Calculated properties

A-type Y2O3 (biaxially strained by +1% in the (10-10) plane) was studied in LDA, where its V/N equals 13.0 A^3/atom. In the lab, unstrained Y2O3 (Ia-3) shows a volume of 14.87 Å³/atom (diffraction).
AuCu3-type YSn3 was studied in PET-OMat-S (machine-learned potential), where its V/N equals 26.4 A^3/atom.
Within PBE, ordered Mg0.25Cd0.5Zn0.25S (No. 156) (10% unlike-species pairs, P3m1 ordering) (remark: doubtful: it includes the strain energy of another functional's geometry) is found to have a ΔHf of -0.84 eV per atom.
Li5InP (No. 123) was studied in PBE, where its V/N equals 17.7 A^3/atom.
Nb3IrNi2 (No. 51) was studied in PBE, where its a equals 13.41 Å, its lattice constant b equals 2.824 Å and its cell parameter along the c axis equals 4.785 Å.
ordered PbS0.5Te0.5 (No. 25) (biaxially strained by +3% in the (100) plane) was studied in MACE-MPA-0 (machine-learned potential), where its V/N equals 33.8 A^3/atom.
Pb2ZrRuO6 (C2/m) was studied in LDA (VWN), where its mean density of states in a window of roughly ±0.2 eV centred on EF equals 0.343 states/eV per atom, its spin polarization near the Fermi level equals -71.67 % and its largest on-site spin moment equals 1.195 μ_B.
Within r2SCAN, PdAu (No. 221) (using the PdCu cell parameters) is found to have a mean density of states in a window of roughly ±0.2 eV centred on EF of 0.492 states/eV per atom.